DFT results

| Compound | Space group | Case | measured | Theory | Remark | Result |
|---|---|---|---|---|---|---|
| orthorhombic SrTlPS4 | Pnma | - | - | r²SCAN+rVV10 | - | formation energy -1.10 eV/atom |
| orthorhombic VNa3O4 | Pmn2_1 | - | - | r2SCAN | - | atomic volume 14.7 Å^3/atom |
| orthorhombic K3BC2N2 | Imm2 | - | - | r²SCAN+rVV10 | - | atomic volume 18.3 Å^3/atom |
| rhombohedral Pb3SrGeSe5 | R3m | - | - | r²SCAN+rVV10 | - | electron density-of-states effective mass 0.29 m_e; minimum directional electron effective mass 0.21 m_e; effective electron mass mn* in the direction of largest mass 0.87 m_e; interband spacing to the next-higher band at the electron band edge 0.86 eV; DOS effective mass md* for holes 0.34 m_e; mh* along the lightest direction 0.23 m_e |
| tetragonal CuSrTeF | P4/nmm | - | - | r2SCAN | - | net magnetization 0.00 μB per atom |
| rhombohedral Mg2NCl | R-3m | - | - | r²SCAN+rVV10 | - | net magnetization 0.00 μB per atom |
| defect chalcopyrite CdAl2Se4 | I-4 | - | - | r2SCAN | - | static εr 8.4 |
| rhombohedral PaLaO4 | R-3m | - | - | HSE06 | - | calculated band gap 4.97 eV |
| tetragonal Bi2MgBa | I4/mmm | - | - | r²SCAN+rVV10 | - | minimum plasma frequency over polarization directions 0.24 eV; flat-surface absorptance averaged over the solar spectrum 55 %; −Re(ε)/Im(ε) at a wavelength of 633 nm 0.00; spectral reflectance at 633 nm 24 % |
| Rb4Na2Zn2O5 | C2/m | - | - | r²SCAN+rVV10 | - | net magnetization 0.00 μB per atom |
| Ta2Co2Si | Immm | - | - | PBE | - | formation energy -0.44 eV/atom |
| tetragonal Zn6PtPd | P4/mmm | - | - | r2SCAN | - | calculated density 10.35 g/cm3; decomposition energy ΔEd (compound minus competing phases) 2 meV atom⁻¹; cohesive energy per atom 2.73 eV/atom; electronic DOS g(EF) 0.21 per eV per atom |
| ScCu4Zn | F-43m | wavelength: 633, thickness: 10 | - | PBE, from the optical spectrum | - | plasma frequency ωp of the free electrons 4.50 eV |
| CaAuSb | P63mc | - | CaAuSb (P63/mmc): volume = 23.85 Å³/atom (diffraction) | r2SCAN | - | atomic volume 25.1 Å^3/atom |
| orthorhombic Cu2BaS2 | Pnma | - | - | r2SCAN | - | formation energy -1.12 eV/atom |
| monoclinic Ba2ReO5CN | Pm | - | - | r2SCAN | - | electronic contribution to the dielectric constant 3.37 |
| double perovskite NbAlCa2O6 | - | - | - | r2SCAN | - | atomic volume 11.1 Å^3/atom |
| rhombohedral KH3ClF3 | R3 | - | - | r²SCAN+rVV10 | - | atomic volume 15.6 Å^3/atom |
| tetragonal Cs2SeI4 | I4/mmm | - | - | LDA | - | calculated density 4.56 g/cm3; electronic DOS g(EF) 0.12 per eV per atom |
| monoclinic IrY3I2Br | P2_1/m | - | - | r²SCAN+rVV10 | - | net magnetization 0.00 μB per atom |
| Ba2TiS4 | Pnma | - | - | r²SCAN+rVV10 | without LO-TO splitting | maximum zone-center phonon frequency (no LO-TO splitting) 494 cm^-1 |
| triclinic Mo2Ag2O7 | P-1 | - | - | a fit to the RPA's screening (on r²SCAN's bands) | - | screening parameter 1.38 Å⁻¹ |
| monoclinic CsGeClF2 | P2_1/m | - | - | r²SCAN+rVV10 | - | net magnetization 0.00 μB per atom |
| LiReN2 | P63/mmc | temperature: 300 | - | Boltzmann equation in r²SCAN | - | mean κ_lat at T = 300 K obtained by solving the phonon Boltzmann equation with r2SCAN force constants 52.07 W m-1 K-1 |